Simulation summary

| Crystal | Space group | System | experiment | Theory | Remark | Result |
|---|---|---|---|---|---|---|
| Sr3Fe2O5Br2 | I4/mmm | +1.5% biaxial strain in the (001) plane | unstrained Sr3Fe2O5Br2 (I4/mmm): volume = 16.56 Å³/atom (diffraction) | PBE+D3(BJ) | not the ground state | volume 16.5 Å³/atom |
| InGaPAs | R3m | +1.5% biaxial strain in the (0001) plane | - | PBE | - | lowest optical phonon at the zone centre (negative if imaginary) 55.93 cm⁻¹ |
| TiIr₂NbO₈ | Cmmm | at 8 GPa | - | r2SCAN | - | volume 10.7 Å³/atom |
| Ge2CO6 | C2 | - | - | r2SCAN | doubtful: it includes the strain energy of another functional's geometry | energy of formation -1.48 eV/atom |
| AuCuSn2 | P-6m2 | -1% uniaxial strain along [1-100] | - | PET-OMat-S (machine-learned potential) | - | energy relative to the unstrained cell 0.337 meV/atom; uniaxial stress, positive in tension -0.489 GPa |
| AlTaO₄ | I-4m2 | - | - | PBE | without LO-TO splitting | top optical phonon 710 cm-1 |
| L1₂-ordered Pt₃Ag | - | - | - | PBEsol | - | density of states within about 0.2 eV of the Fermi level 0.873 states/eV per atom |
| SnSi₅ | Imm2 | - | - | MACE-MPA-0 (machine-learned potential) | without LO-TO splitting | top optical phonon 424 cm-1 |
| HfZrGe2O8 | I-4 | - | - | GW (G₀W₀@PBE) | - | calculated smallest direct gap 5.909 eV |
| SnZrSe₂Te₂ | - | free-standing 2D crystal, -1.2% biaxial strain in its plane | - | PET-OMAD-S (machine-learned potential) | - | energy relative to the unstrained cell 2.344 meV/atom; mean in-plane stress, positive in tension -0.728 N/m |
| Sr2SbNbO6 | P4/mmm | - | - | PET-OMat-S (machine-learned potential) | without LO-TO splitting | top optical phonon 509 cm-1 |
| CsKVF₅ | C2/m | - | - | PBE+U | - | largest spin moment on one atom 1.890 μB |
| ZnGeN₂ | P3m1 | +2.4% uniaxial strain along [11-20] | unstrained ZnGeN2 (Pna21): highest zone-centre phonon = 785.9 cm⁻¹ (single crystal, polarized micro-Raman) | PET-OMAD-S (machine-learned potential) | without LO-TO splitting | top optical phonon 748 cm-1 |
| BaFI | F-43m | at 4 GPa | - | HSE06@PBE | - | calculated smallest direct gap 6.494 eV |
| Hf5ZrCN5 | Cm | - | - | PBEsol | - | density of states within about 0.4 eV of the Fermi level 0.279 states/eV per atom |
| TiWNi4 | C2/m | +2% biaxial strain in the (010) plane | - | r2SCAN | - | density of states within about 0.2 eV of the Fermi level 0.660 states/eV per atom |
| ThRu₂Si₂ | I4/mmm | - | - | PBEsol | - | bulk modulus 180 GPa |
| RuNiGeSi | P2₁/m | +1.5% biaxial strain in the (010) plane | - | PBEsol | - | volume 13.6 Å³/atom |
| CdZnGe2O6 | R3 | - | - | MACE-MPA-0 (machine-learned potential) | without LO-TO splitting | top optical phonon 648 cm-1 |
| Sc₂AgCuCl₈ | P-4 | +1.5% biaxial strain in the (110) plane | - | PBE | doubtful | hole mass (harmonic mean over directions) 6.088 m_e |
| InGa₂N₃ | Cm | -2% uniaxial strain along [010] | - | GFN1-xTB (tight binding) | - | energy relative to the unstrained cell 2.108 meV/atom; uniaxial stress, positive in tension -2.444 GPa |
| Cu₂GaAlO₄ | P-3m1 | - | - | PBE | - | volume 10.8 Å³/atom |
| Li₇TiO₆ | R3 | - | - | SevenNet-0 (machine-learned potential) | - | volume 9.3 Å³/atom |
| Sr₂Hf₂Pb₂Bi | Cc | - | - | PET-OMAD-S (machine-learned potential) | - | energy of formation -0.28 eV/atom |